At the r2SCAN level, Co2ScSi2 [I4/mmm] shows a cell volume per atom of 13 A^3/atom.
According to r2SCAN, As2BaKPt2 [P-6m2] has a cell volume per atom of 26 A^3/atom.
Measurements on AsMnRh (P-62m) find a volume of 15.02 Å³/atom (diffraction). According to PBE, AsMnRh [P-62m] has a cell volume per atom of 15 A^3/atom.
At the PBE level, Co2Pt5Sn [P4/mmm] shows a cell volume per atom of 15 A^3/atom.
In experiments on Cr2O4Sr (Pmmn), the volume is 12.51 Å³/atom (diffraction). According to r2SCAN, alpha-Cr2O4Sr has a cell volume per atom of 12 A^3/atom.
According to r2SCAN+rVV10, LiNSTi [Pmmn] has a cell volume per atom of 14 A^3/atom.
At the r2SCAN level, Nb2O3 [C2/c] shows a cell volume per atom of 12 A^3/atom.
At the r2SCAN level, Y2AcAg3O6 [P63/mcm] shows a cell volume per atom of 18 A^3/atom.